First-principles data

We ran DFT-LDA on rhombohedral O18Se5Te3 in R3, no. 146 (remark: doubtful: it includes the strain energy of another functional's geometry) and found that its formation energy is -0.96 eV/atom.
As measured, unstrained MnO (phase not stated) has an ordered moment of 4.58 μB (for Mn, type-II antiferromagnetic phase). We ran HSE06 hybrid DFT on MnO in P63mc (on the lattice of CdO) and found that its largest spin moment on one atom is 4.455 μB.
We ran DFT (PBEsol) on SrCd3C4N8 in R-3m and found that its elastic Debye temperature is 308.8 K.
When monoclinic Ba2I6Sn in C2/m, no. 12 (lattice fixed to that of Sr2SnI6) is calculated with rVV10, the lowest optical phonon at the zone centre (negative if imaginary) is 26.47 cm⁻¹.
When orthorhombic ordered In0.2Ga0.6Al0.2As in Imm2, no. 44 is calculated with r2SCAN meta-GGA, the lowest optical phonon at the zone centre (negative if imaginary) is 52.12 cm⁻¹, the mean lattice thermal conductivity at 300 K is 20.12 W/(m K) and the mean lattice thermal conductivity at 300 K with a single isotope of each element is 20.35 W/(m K).
We ran DFT (PBEsol) on Be2CuAlTe4 in I-42m (at 4.5 GPa) and found that its volume is 22.8 Å³/atom.
We ran HSE06 hybrid DFT on orthorhombic ordered In0.5Al0.5BP2 in Pmm2, no. 25 (at 10 GPa) and found that its calculated band gap is 0.72 eV.
Experiment gives YSi (Cmcm) a = 4.25, c = 3.83 Å (on the paper's own axes). Experiment gives unstrained YSi (Cmcm) a density of 4.53 g/cm³ (X-ray). We ran r2SCAN meta-GGA on CrB-type YSi in Cmcm (+1.6% uniaxial strain along [100]) and found that its lattice constant a is 4.355 Å, its lattice constant b is 10.54 Å, its lattice constant c is 3.820 Å, its density is 4.434 g/cm³, its mean distance to the nearest neighbour is 2.733 Å and its shortest distance from Si to its first shell of neighbours is 2.491 Å.
We ran r2SCAN meta-GGA on monoclinic ordered TiSi0.5Ge1.5 in C2, no. 5 and found that its volume is 15.3 Å³/atom.
When Ca2FeCo3Si2P2 in C2 (-1.2% biaxial strain in the (001) plane) is calculated with PET-MAD-S 1.6 (machine-learned potential) (remark: without LO-TO splitting), the highest zone-center phonon frequency is 408 cm-1.
When hexagonal Hf5Sc in P-62m, no. 189 is calculated with HSE06 hybrid DFT, the volume is 23.0 Å³/atom.
In the lab, ZrPd2Sn (I4/mmm) shows an electron–phonon coupling constant of 0.49 (by McMillan's formula, inverted McMillan formula from Tc and the Debye temperature). We ran DFT (PBEsol) on ZrPd2Sn in P63/mmc and found that its lowest optical phonon at the zone centre (negative if imaginary) is 64.21 cm⁻¹, its resistivity from phonons at 300 K (in the basal plane) is 31.61 μΩ cm, its resistivity from phonons at 300 K (along c) is 98.23 μΩ cm, its electron-phonon coupling constant λ is 0.554 and its electrons' mean free path at 300 K is 4.948 nm.
When hexagonal BiCaLi in P63mc, no. 186 is calculated with PET-OMAD-S+D3(BJ) (machine-learned potential), the elastic constant C44 is 4.36 GPa, the Poisson's ratio (Hill average) is 0.350, the longitudinal speed of sound in a polycrystal is 2.850 km/s, the transverse speed of sound in a polycrystal is 1.370 km/s and the elastic Debye temperature is 148.0 K.
When monoclinic ordered GaP0.5Sb0.5 in C2/m, no. 12 is calculated with HSE06 hybrid DFT, the calculated band gap is 0.00 eV.
We ran DFT (PBEsol) on CdCu6In in P-6m2 (remark: without LO-TO splitting) and found that its highest zone-center phonon frequency is 221 cm-1.
When monoclinic Br4Na2Sr in C2/m, no. 12 is calculated with DFT (PBEsol), the static dielectric constant is 6.2.